Task: estimate the DFT-PBEsol result for tetragonal AgSb₂Sc (P4/nmm).
Answer: volume 22 Å³/atom

Q: What does DFT (r2SCAN) give for tetragonal BBr₄Na (I4̄2m)?
A: The electronic permittivity is 3.05.

Q: What does the study of doping limits (r2SCAN+rVV10, against HSE06's band edges) give for SnGeO3 (R-3)?
A: The p-type doping limit above the valence-band top is -0.23 eV and the n-type doping limit below the conduction-band bottom is 0.32 eV.

Task: estimate the DFT (r2SCAN) result for hexagonal lithium orthoniobate (Li₃NbO₄) (P6₃mc).
Answer: volume 11 Å³/atom
Measurements on Li3NbO4 (C2/m) find a volume of 9.48 Å³/atom (300 K, diffraction).

Q: What does r2SCAN+U+rVV10 give for rhombohedral thallium niobate (TlNbO₃) (R3̄)?
A: The hole mass in the heaviest direction is 1.35 mₑ, the density-of-states mass of the holes is 0.78 mₑ, the holes' distance to the next band at their edge is 1.88 eV and the holes' least distance to the next band, among the states near their edge is 1.73 eV.

Q: What does DFT (r2SCAN) give for Nd6Ti8O25 (C2/c)?
A: The density is 5.56 g/cm³, the energy above competing phases is 30 meV/atom and the states at Fermi level is 0.00 per eV per atom.

Q: What does PBEsol with the coupling to phonons give for B19 CdMg?
A: The Sommerfeld coefficient γ is 1.77 mJ/(mol K²).

Q: What does anisotropic Eliashberg theory in PBEsol give for tetragonal GePt₃Y (P4mm)?
A: The superconducting temperature by anisotropic Eliashberg theory is 0.0 K.

Task: estimate the DFT (r2SCAN) result for trigonal F₄O₂PbU (P3̄m1).
Answer: volume 17 Å³/atom

Task: estimate the DFT (r2SCAN) result for monoclinic BBeLiN₂ (Pc).
Answer: density 2.00 g/cm³ and cohesive energy 5.34 eV/atom

Q: What does DFT (r2SCAN) give for rhombohedral Li₃NiP₂Sr (R3m)?
A: The density is 3.34 g/cm³, the cohesive energy is 3.40 eV/atom and the states at Fermi level is 0.312 per eV per atom.

Task: estimate the r2SCAN+rVV10 result for C15 HfZn2 (Fd-3m).
Answer: net moment 0.3 μB/atom

Task: estimate the at 1064 nm, r2SCAN carried to HSE06's gap by Miller's rule result for chalcopyrite CaGeN₂ (wavelength: 1064).
Answer: phase-matched effective d at 1064 nm in the best direction 7.26 pm/V, phase-matched d²/n³ at 1064 nm 4.687 pm²/V², powder's d at 1064 nm 6.15 pm/V and largest d for like polarisations at 1064 nm 8.41 pm/V

Q: What does r2SCAN+rVV10 give for orthorhombic rubidium germanium bromide (RbGeBr₃) (Pmc2₁)?
A: The density is 3.95 g/cm³ and the cohesive energy is 3.04 eV/atom.

Q: What does r2SCAN+rVV10 give for monoclinic BaGe₂N₂Sr₂ (P2₁/m)?
A: The energy of formation is -0.8 eV/atom.

Task: estimate the r2SCAN+rVV10 result for Pb2ZrTiO6 (Cm).
Answer: volume 14 Å³/atom

Q: What does hybrid DFT (HSE06) give for monoclinic BrCl₇Pb₂Sr₂ (Pm)?
A: The calculated band gap is 4.6 eV.

Task: estimate the DFT (r2SCAN) result for triclinic C₂O₆PbPd (P1̄).
Answer: energy of formation -1.2 eV/atom

Task: estimate the DFT (r2SCAN) result for NiP8 (I-4).
Answer: density 3.24 g/cm³, cohesive energy 3.58 eV/atom and states at Fermi level 0.04 per eV per atom

Q: What does rev-vdW-DF2 give for Sr2BiInO6 (R-3)?
A: The density is 6.82 g/cm³ and the energy above competing phases is 20 meV/atom.

Q: What does r2SCAN+rVV10 give for V2O5 (P4/nmm)?
A: The energy of formation is -2.5 eV/atom.
As measured, V2O5 (orthorhombic, Pmmn) has a formation enthalpy of -1551 kJ/mol, or -2.296 eV/atom (298 K).

Task: estimate the DFT (r2SCAN) result for K3PtH6 (Cmmm).
Answer: net moment 0.0 μB/atom

Task: estimate the DFT (r2SCAN) result for monoclinic KNaO₃Ti (C2/c).
Answer: density 3.07 g/cm³, energy above competing phases -18 meV/atom and cohesive energy 5.20 eV/atom

Q: What does r2SCAN+rVV10 give for orthorhombic palladium(II) bromide (PdBr₂) (Pnnm)?
A: The highest vibration at Γ, without the longitudinal shift is 255 cm⁻¹, the frequency of the strongest Raman line is 194 cm⁻¹, the scattering efficiency of the strongest Raman line above 50 cm⁻¹ is 11673.4 10⁻⁹ per cm and steradian, the scattering efficiency of all the Raman lines above 50 cm⁻¹, longitudinal ones aside is 18260.7 10⁻⁹ per cm and steradian and the share of the strongest Raman line in the area of all above 50 cm⁻¹, longitudinal ones aside is 64 %.

Task: estimate the r2SCAN, for the best-conducting or the mean polarisation result for YPd2Cd (Fm-3m) (remark: above a zero of ε1 at 2.59 eV that is too damped to count).
Answer: energy of the lowest plasmon for the best-conducting or the mean polarisation 8.27 eV

Task: estimate the DFT-PBEsol result for trigonal tin ditelluride (SnTe₂) (P3̄m1).
Answer: density 6.87 g/cm³ and states at Fermi level 0.53 per eV per atom

Task: estimate the r2SCAN+rVV10 result for tetragonal BC₂Sc₂ (I4/mmm).
Answer: highest plasma frequency of any direction 5.38 eV and difference between the highest and the lowest plasma frequency 2.42 eV

Task: estimate the DFT-PBE result for rhombohedral BiCuTe₃ (R3m).
Answer: volume 31 Å³/atom

Q: What does DFT (r2SCAN) give for cubic Hg₃Tl (Pm3̄m)?
A: The volume is 27 Å³/atom.
Experiment gives Hg3Tl (Pm-3m) a volume of 24.72 Å³/atom (diffraction).

Task: estimate the G0W0 with spin-orbit coupling result for triclinic CsO₁₂Te₄Tl₇ (P1).
Answer: calculated band gap 3.8 eV

Q: What does DFT (r2SCAN) give for LiLuO2 (Pnma)?
A: The energy of formation is -3.2 eV/atom.

Task: estimate the r2SCAN+rVV10 result for rhombohedral BiCl₆Cs₂K (R3̄).
Answer: energy of formation -1.9 eV/atom